AlBa3N3 (P6_3/m), start: r²SCAN
functional: GW (G0W0@r2SCAN)
computed band gap: 1.02 eV

AlSb with Ge impurities at 10^18.7 cm⁻³, grown at 900 °C under conditions corresponding to 0.4 on a scale from anion-poor (0) to anion-rich (1)
functional: our DFT code (r2SCAN)
log₁₀ of the free-hole density n_h in cm⁻³: 18.70
supersaturation (μ − μ_sat): -0.622 eV

HF with trifluoroacetic acid, 235 °C, 3000 Pa
functional: our DFT code (PBE-D3)
remark: the pressure is the additive's, beside 1,000 Pa of HF
transition state energy E_TS with the helper molecule on nitride: -0.63 eV
ratio of additive-assisted to total nitride etch rate: 0.86
TS energy of the additive-assisted pathway on oxide: 0.03 eV
log10 of the selectivity toward nitride: 3.96

Si: the Si(001) surface with 4 Ge added, structure ba5967
functional: our DFT code (PBEsol)
total energy change from the initial state: -2.19 eV

AuScY (Pnma)
functional: r2SCAN
E_form: -0.73 eV atom⁻¹

AlLuO3 (R-3)
functional: r2SCAN
mass density: 7.60 g/cc
energy relative to competing phases: 155 meV atom⁻¹
experimental value: AlLuO3 (perovskite, Pnma): density = 8.34 g/cm³ (single crystal)

UAsTe (I4/mmm)
functional: r2SCAN
atomic volume: 26.0 Å3/atom
experimental value: volume = 24.74 Å³/atom (diffraction)

half-Heusler CoNbSb
functional: r2SCAN
atomic volume: 17.5 Å3/atom

Na3AlBr6 (R3)
functional: r2SCAN+rVV10
computed band gap: 4.18 eV

Nb2CaCN2 (P-3m1)
functional: PBE
mass density: 6.18 g/cc
energy relative to competing phases: -16 meV atom⁻¹
atomisation energy per atom: 6.70 eV atom⁻¹
DOS at the Fermi level: 0.20 per eV per atom

InYF6 (Pmn2_1)
functional: r2SCAN+rVV10, averaged at 300 K
direction-averaged hole mass: 8.60 m_e

Al2O3: α-Al2O3 with 2 C, 1 O and 1 Si added, and 3 Al removed, in charge state +1, structure 89a0e3
functional: r2SCAN
total energy change from the initial state: -0.17 eV

(001)-oriented Pd5Hf3Na surface (P4/nmm)
functional: r2SCAN+rVV10
E_vac − E_F: 2.25 eV

CrOCl (Pmmn), compare: mixture
functional: PBE against the same mixture
formation energy from competing phases (GGA-PBE): 24 meV atom⁻¹

SnHgTl2Te4 (I-42m)
functional: PBEsol
net magnetic moment μ: 0.00 Bohr magnetons per atom

BeSiO3 (Aem2)
functional: PBEsol
atomic volume: 10.6 Å3/atom

Tc3Tl2Se6 (C2/c), hydrogen at an interstitial site
functional: the study of a defect (r2SCAN, against HSE06's band edges)
E_form (mid-gap Fermi level, growth conditions favoring the defect): 1.15 eV
ΔE_form(H_i, q = +1) at the VBM: 0.48 eV

BaPd2As2 (P4/mmm), (113) surface
functional: r2SCAN
E_vac − E_F: 3.54 eV

TiCrO5 (P4/n)
functional: DD-r2SCANH
DD-r2SCANH minimum direct gap minus fundamental gap: 0.30 eV

H3C–Si–Si(O)–H dimers at +1.5% strain
functional: VASP (PBE, initial state)
O 1s XPS peak shift: -0.40 eV
ΔBE(Si 2p, left atom): -0.15 eV

Hf2PON (P3m1)
functional: r2SCAN
mass density: 9.88 g/cc
energy relative to competing phases: 38 meV atom⁻¹
atomisation energy per atom: 6.96 eV atom⁻¹

Pb2Sb2O7 (Ima2)
functional: r2SCAN
atomic volume: 14.1 Å3/atom
experimental value: volume = 13.93 Å³/atom (diffraction)

Na2SiTeO6 (R3)
functional: r2SCAN
mass density: 4.35 g/cc
energy relative to competing phases: 24 meV atom⁻¹
atomisation energy per atom: 4.59 eV atom⁻¹

MgGeTeO6 (P-31c)
functional: r2SCAN+rVV10
mass density: 5.53 g/cc
energy relative to competing phases: 2 meV atom⁻¹
atomisation energy per atom: 4.69 eV atom⁻¹